Computed values

DFT (r2SCAN) gives Cd2Zn3S5 in I-4m2 a ρ_calc of 4.439 g/cm3, an avg. NN distance rNN of 2.385 Å, a unit-cell parameter a of 3.924 Å, a c-axis lattice parameter of 28.25 Å and a mean distance between the sulfur site and the 4 closest atoms of 2.420 Å.
PET-MAD-S 1.6 (machine-learned potential) gives Cu4Ru in I4/mmm, tetragonal an incompressibility of 162 GPa.
DFT (PBEsol) predicts that ScRbO2 in P6_3/mmc, hexagonal (-1% uniaxial strain along [1-100]) has a calculated electronic band gap of 3.39 eV.
PET-OMAD-S (machine-learned potential) gives Cd2RuZn3 in R-3m a mean atomic volume of 15.8 Å³/atom.
DFT (LDA) gives Zn2SnCdTe4 in I-4, tetragonal a calculated smallest direct gap of 1.301 eV.
DFT (LDA) predicts that KN3 in R-3m, rhombohedral (+6.75% shear strain between [1-100] and [11-20]) has a calculated smallest direct gap of 4.220 eV.
DFT (PBEsol) predicts that In3LiAs2Te2 in P-4m2, tetragonal has a lowest zone-centre optic mode frequency (negative when imaginary) of 33.87 cm-1.
EAM (force field) gives Ta2CuPdAl2 in C2/m (remark: doubtful: it relaxed to a cell whose proportions differ from the given one's by over 8%) a shear modulus (VRH average) of 37.49 GPa, a Young's modulus E in the Hill approximation of 103.0 GPa, a Poisson's ratio (Voigt–Reuss–Hill average) of 0.373, a speed of sound (longitudinal, polycrystalline) of 4.287 km s⁻¹, a shear sound speed (polycrystalline) of 1.928 km s⁻¹ and an elastic Debye temperature θD of 256.5 K.
DFT (PBEsol) gives AuGa in Pnma a mean atomic volume of 17.4 Å³/atom. Experimentally, it has a volume of 17.14 Å³/atom (diffraction).
DFT (LDA) predicts that orthorhombic tridymite (SiO2) in C2221 (+1% biaxial strain in the (001) plane) has a calculated smallest direct gap of 5.864 eV. In the lab, unstrained SiO2 (P42/mnm) shows an optical gap of 8.75 eV (single crystal, 290 K, optical absorption threshold).
PET-OMat-S (machine-learned potential) predicts that Ni5Pd in P-6m2, hexagonal has an incompressibility of 192 GPa.
MACE-MPA-0 (machine-learned potential) gives In3AlSe6 in R3 (on the lattice of In3AlS6) (remark: without LO-TO splitting) a highest optical phonon frequency at Γ of 340 cm-1.